Calculated properties

compound & symmetry & method & result & experimental value \\
\hline
lanthanum sesquicarbide & C2/m, #12 & r2SCAN+rVV10 & average volume per atom 16.8 Å3/atom & La2C3 (I-43d): volume 17.14 Å³/atom (diffraction) \\
Sr$_2$YSbO$_6$ & R$\bar{3}$, #148 & DFT (r2SCAN) & enthalpy of formation -2.94 eV/atom & - \\
holmium oxybromide & P4/nmm, #129 & r2SCAN+D4 & enthalpy of formation -3.30 eV/atom & - \\
Mn$_2$SbBr & R$\bar{3}$m, #166 & r2SCAN+rVV10 & largest site-resolved magnetic moment 4.30 μ_B; magnetization 0.00 T; energy of the lowest non-ferromagnetic order relative to the ferromagnetic state -92 meV per magnetic atom & - \\